Compound & Case & Theory & Mean high-frequency relative permittivity & lab value \\
\hline
β-Si3N4 & initialized in the P63/m phase & r²SCAN & 4.013 & electronic permittivity = 4 \\